Q: What does DFT-HSE06 give for CaAu5Al (I-4m2)?
A: The near-Fermi-level density of states (DOS, window half-width ≈ 0.4 eV) is 0.252 states/eV per atom.

Task: estimate the DFT-PBEsol result for platinum incorporated on the iridium sublattice (PtIr) in TiFeIrIn (F-43m) (1 in 8).
Answer: near-Fermi-level density of states (DOS, window half-width ≈ 0.4 eV) 0.459 states/eV per atom, spin polarization near the Fermi level 7.63 %, net spin magnetization integrated over the cell 0.121 μ_B and largest local magnetic moment (spin contribution) 0.908 μ_B

Q: What does DFT (LDA) give for Sc2Ge3Te6 (Cm)?
A: The near-Fermi-level density of states (DOS, window half-width ≈ 0.4 eV) is 0.224 states/eV per atom.

Q: What does r2SCAN+D3(BJ)-ATM give for a neutral Te-on-Ag antisite (6-fold site) in Pt3Ag3Te8 (R-3m) (28-atom cell)?
A: The near-Fermi-level density of states (DOS, window half-width ≈ 0.4 eV) is 0.435 states/eV per atom.

Q: What does BEEF-vdW give for MnPt5P (P4/mmm)?
A: The near-Fermi-level density of states (DOS, window half-width ≈ 0.4 eV) is 0.451 states/eV per atom, the spin polarization near the Fermi level is 33.17 % and the largest local magnetic moment (spin contribution) is 3.933 μ_B.
In the lab, it shows an ordered moment of 3.051 μB (for Mn, 9 K, powder neutron diffraction).

Task: estimate the DFT-PBEsol result for manganese incorporated on the copper sublattice (MnCu) in Sr3Au4Cu2 (C2/m) (1 in 6).
Answer: near-Fermi-level density of states (DOS, window half-width ≈ 0.4 eV) 0.448 states/eV per atom, spin polarization near the Fermi level -12.64 %, net spin magnetization integrated over the cell 4.015 μ_B and largest local magnetic moment (spin contribution) 3.933 μ_B

Task: estimate the DFT-HSE06 result for Ag2Te2O7 (Imma).
Answer: near-Fermi-level density of states (DOS, window half-width ≈ 0.4 eV) 0.023 states/eV per atom

Task: estimate the r2SCAN+D3(BJ) result for neutral interstitial carbon (C_i) in Zr6CO (R32) (32-atom cell).
Answer: near-Fermi-level density of states (DOS, window half-width ≈ 0.4 eV) 0.753 states/eV per atom

Q: What does DFT-PBEsol give for ScNi4Au (F-43m)?
A: The near-Fermi-level density of states (DOS, window half-width ≈ 0.4 eV) is 1.112 states/eV per atom, the isotropic shear modulus μ (Hill approximation) is 90.69 GPa, the VRH Young's modulus is 234.3 GPa, the second-order elastic constant C11 is 295.0 GPa, the second-order elastic constant C12 is 133.8 GPa and the second-order elastic constant C44 is 98.12 GPa.

Q: What does GAM give for Fe3CoPtNi3 (Pmm2)?
A: The near-Fermi-level density of states (DOS, window half-width ≈ 0.4 eV) is 0.833 states/eV per atom, the spin polarization near the Fermi level is -67.82 % and the largest local magnetic moment (spin contribution) is 3.103 μ_B.

Q: What does SCAN give for nickel incorporated on the platinum sublattice (NiPt) (site 1 of 2) in Ti6Pt7Al16 (Fm-3m) (1 in 7)?
A: The near-Fermi-level density of states (DOS, window half-width ≈ 0.4 eV) is 0.325 states/eV per atom.

Task: estimate the TASK result for tin incorporated on the antimony sublattice (SnSb) in SrCu2AsSb (P4/nmm) (1 in 8).
Answer: near-Fermi-level density of states (DOS, window half-width ≈ 0.4 eV) 0.324 states/eV per atom

Q: What does DFT-PBEsol give for magnesium incorporated on the germanium sublattice (MgGe) in Hf2Ge (I4/mcm) (1 in 8)?
A: The near-Fermi-level density of states (DOS, window half-width ≈ 0.4 eV) is 0.573 states/eV per atom.

Q: What does DFT-r2SCAN give for cadmium incorporated on the palladium sublattice (CdPd) in Pt5Pd (P4/mmm) (1 in 4)?
A: The near-Fermi-level density of states (DOS, window half-width ≈ 0.4 eV) is 1.395 states/eV per atom.

Q: What does DFT-r2SCAN give for Sb substituting for Ta (site 1 of 2) in 4Hb-TaS2 (P63/mmc) (1 in 12)?
A: The near-Fermi-level density of states (DOS, window half-width ≈ 0.4 eV) is 0.503 states/eV per atom.

Q: What does DFT (LDA) give for MoVS3Se (P3m1)?
A: The near-Fermi-level density of states (DOS, window half-width ≈ 0.4 eV) is 0.315 states/eV per atom, the spin polarization near the Fermi level is -15.71 % and the largest local magnetic moment (spin contribution) is 0.824 μ_B.